First-principles data

DFT (PBEsol) run on LaCo2B2 (I4/mmm), under biaxial strain of -0.8% in the (001) plane finished: calculated band-gap energy = 0.00 eV; vs experimental value: unstrained LaCo2B2 (I4/mmm): band gap 0 eV (metallic, no gap)
DFT (PBEsol) run on RuW2NbO8 (Cmmm), +3% strain applied along the [001] axis (remark: doubtful) finished: DOS near EF (about ±0.4 eV) = 0.333 states/eV per atom
HSE06@PBE run on ilmenite NaBiO3 finished: calculated band-gap energy = 2.69 eV; vs experimental value: band gap 2.53 eV
r2SCAN meta-GGA run on hexagonal close-packed Tc finished: average volume per atom = 14.2 Å³ per atom; vs experimental value: volume 14.30 Å³/atom (diffraction)
r2SCAN meta-GGA run on Ca2Cr2O5 (Pbam), under biaxial strain of -2% in the (001) plane (remark: not the ground state) finished: max. atomic spin moment ms = 2.276 μB, average in-plane stress (tensile positive) = -4.602 GPa
HSE06 hybrid DFT run on ScGaAl2N4 (P4mm), -3% strain applied along the [100] axis finished: calculated min. direct gap = 1.745 eV
r2SCAN meta-GGA run on TiNbO4 (I-4m2) finished: average volume per atom = 12.4 Å³ per atom
mBJ run on Pb2HfZrO6 (P4mm), under biaxial strain of +2% in the (100) plane finished: electron effective mass = 0.39 m_0
MACE-MPA-0 (machine-learned potential) run on FeCr2CSn (P4/mmm) finished: average volume per atom = 12.1 Å³ per atom
DFT (PBE) run on Mn2CoGaN (P4/mmm) finished: heat of formation = -0.25 eV/atom
HSE06@PBE run on GaAlO3 (R3) finished: calculated band-gap energy = 5.44 eV; vs experimental value: GaAlO3 (alloy, R-3c): band gap 6.45 eV (film, XPS energy-loss onset)
DFT (PBEsol) run on Fe3Pt2Pd3Ag4 (P2/m), fixed Fe3Pt2Pd3Ni4 cell finished: DOS near EF (about ±0.4 eV) = 0.876 states/eV per atom, spin polarization near EF = -65.00 %, max. atomic spin moment ms = 2.921 μB
r2SCAN meta-GGA run on Si2CGe (P3m1), -2.4% strain applied along the [0001] axis finished: average volume per atom = 15.0 Å³ per atom
HSE06@PBE run on Na3ClI2 (P-3m1), +3% biaxial strain in (0001), no Poisson relaxation finished: calculated min. direct gap = 4.165 eV
PBE+U run on EuFe4Ge2 (P4_2/mnm) finished: unit-cell parameter a = 8.013 Å, cell parameter along the c axis = 3.443 Å
DFT (PBEsol) run on ZrGeSi2Se8 (I-4) finished: mass density = 5.390 g/cc, mean NN distance = 2.384 Å, unit-cell parameter a = 6.065 Å, cell parameter along the c axis = 14.27 Å, average Se-site bond length (first coordination sphere) = 2.320 Å